PET-OMat-S (machine-learned potential) predicts that Mn3Fe2Pt (space group P3m1) (remark: not the ground state; without LO-TO splitting) has an ω_max(Γ) of 257 cm⁻¹. EAM (force field) gives orthorhombic Co5 Ni1 Pt4 (space group Pmmm) (remark: without LO-TO splitting) an ω_max(Γ) of 270 cm⁻¹. MACE-MPA-0 (machine-learned potential) predicts that rhombohedral Ag4 Pb1 (space group R-3m) (remark: without LO-TO splitting) has an ω_max(Γ) of 144 cm⁻¹. PBEsol gives triclinic Ag1 Cl3 Sn1 (space group P1) (remark: without LO-TO splitting) an ω_max(Γ) of 238 cm⁻¹. PET-OMat-S (machine-learned potential) predicts that Zr4TiC4 (space group I4/m) (remark: without LO-TO splitting) has an ω_max(Γ) of 637 cm⁻¹. MACE-MPA-0 (machine-learned potential) gives orthorhombic Se1 Te7 Zn8 (space group Pmm2) (remark: without LO-TO splitting) an ω_max(Γ) of 193 cm⁻¹. MACE-MPA-0 (machine-learned potential) gives HfZr4MoSi4 (space group P4/m) (remark: without LO-TO splitting) an ω_max(Γ) of 364 cm⁻¹. SevenNet-0 (machine-learned potential) gives hexagonal Cs1 K1 Pd1 Si2 (space group P-6m2) (remark: without LO-TO splitting) an ω_max(Γ) of 631 cm⁻¹. optB86b-vdW gives cubic Al1 Ir1 Li1 Ta1 (space group F-43m) (remark: without LO-TO splitting) an ω_max(Γ) of 455 cm⁻¹. PBEsol predicts that tetragonal Fe6 Ga1 Mg1 (space group P4/mmm) (remark: without LO-TO splitting) has an ω_max(Γ) of 372 cm⁻¹. PBEsol gives cubic Cs3 F1 Po1 (space group Pm-3m) (remark: without LO-TO splitting) an ω_max(Γ) of 150 cm⁻¹. PBEsol gives rhombohedral Ca2 In1 O6 Sb1 (space group R3) (remark: without LO-TO splitting) an ω_max(Γ) of 700 cm⁻¹. MACE-MPA-0+D3(BJ) (machine-learned potential) gives rhombohedral Bi2 Hf1 O6 Pb1 (space group R3) (remark: without LO-TO splitting) an ω_max(Γ) of 573 cm⁻¹. vdW-DF3-opt2 gives orthorhombic C1 O2 (space group Pbcn) (at a pressure of 4.5 GPa) (remark: without LO-TO splitting) an ω_max(Γ) of 2423 cm⁻¹. Experimentally, C1 O2 (alpha-C1 O2 (cubic), Pa-3) has a highest zone-centre phonon of 2344 cm⁻¹ (film, 65 K, infrared transmission spectroscopy). PBEsol predicts that CaB2O3F2 (space group P31m) (remark: without LO-TO splitting) has an ω_max(Γ) of 1062 cm⁻¹. r²SCAN predicts that UBC (space group Cmcm) (remark: without LO-TO splitting) has an ω_max(Γ) of 952 cm⁻¹. MACE-MPA-0 (machine-learned potential) predicts that orthorhombic S1 Sn5 Te4 (space group Imm2) (remark: without LO-TO splitting) has an ω_max(Γ) of 172 cm⁻¹. PBEsol gives NaScS2 (space group R-3m) (+3% uniaxial strain along [11-20], other dimensions held) (remark: without LO-TO splitting) an ω_max(Γ) of 328 cm⁻¹. PBEsol+D3(BJ) gives tetragonal Au1 Br2 Cs1 (space group P4/nmm) (remark: without LO-TO splitting) an ω_max(Γ) of 184 cm⁻¹. PBEsol predicts that hexagonal Pd6 Sc1 Sn2 (space group P-62m) (remark: without LO-TO splitting) has an ω_max(Γ) of 257 cm⁻¹. BEEF-vdW gives tetragonal Hf1 In1 Ru1 Sc1 (space group P4mm) (remark: without LO-TO splitting) an ω_max(Γ) of 239 cm⁻¹. PBEsol gives Mg2AgBr5 (space group Cmcm) (remark: without LO-TO splitting) an ω_max(Γ) of 269 cm⁻¹. MACE-MPA-0 (machine-learned potential) gives monoclinic Ge3 Hg3 Se5 Te1 (space group C2/m) (remark: without LO-TO splitting) an ω_max(Γ) of 135 cm⁻¹. PET-OMat-S (machine-learned potential) gives orthorhombic Co2 Ge1 Ni2 Sn1 (space group Pmc2₁) (remark: without LO-TO splitting) an ω_max(Γ) of 272 cm⁻¹. PET-MAD-S 1.6 (machine-learned potential) gives Mg3SnSe2Te2 (space group R3m) (remark: without LO-TO splitting) an ω_max(Γ) of 290 cm⁻¹. SOGGA predicts that PdSiTe (space group Pca21) (remark: without LO-TO splitting) has an ω_max(Γ) of 348 cm⁻¹. MACE-MPA-0 (machine-learned potential) gives trigonal In3 P6 Sc2 Y1 (space group P3m1) (remark: without LO-TO splitting) an ω_max(Γ) of 294 cm⁻¹. PET-MAD-S 1.6 (machine-learned potential) gives rhombohedral Se3 Sn2 Te2 Zn3 (space group R-3m) (remark: without LO-TO splitting) an ω_max(Γ) of 162 cm⁻¹. rev-vdW-DF2 predicts that tetragonal Ba1 In2 O4 (space group I4/mmm) (remark: without LO-TO splitting) has an ω_max(Γ) of 681 cm⁻¹. rVV10 gives monoclinic C₁₄H₄Se₁₂ (space group P2₁) (remark: without LO-TO splitting) an ω_max(Γ) of 3074 cm⁻¹. PBEsol gives La4GeAsTe2 (space group P2/m) (remark: without LO-TO splitting) an ω_max(Γ) of 165 cm⁻¹. PET-OMat-S (machine-learned potential) predicts that hexagonal Cu9 In1 Sn2 (space group P-6m2) (remark: without LO-TO splitting) has an ω_max(Γ) of 228 cm⁻¹.